Simulation summary

crystal, symmetry, system, functional, remark, result, measured
LiFeN (11-20) surface, #186, 5.9 Å thick layer, BLYP, doubtful, calculated band gap 0.00 eV, -
4H-CdI2, P63mc, "sheet, 1 layer", LDA, -, calculated band gap 2.40 eV, "bulk CdI2 (P63mc): band gap 3.47 eV (an indirect gap, at an unstated temperature, from the absorption edge)"
AlGaN2 (100) surface, #115, 7.9 Å thick layer, r2SCAN, -, surface energy 2.27 J/m2, -
PtNiGe2, #31, -, LDA, -, energy of formation -0.43 eV/atom, -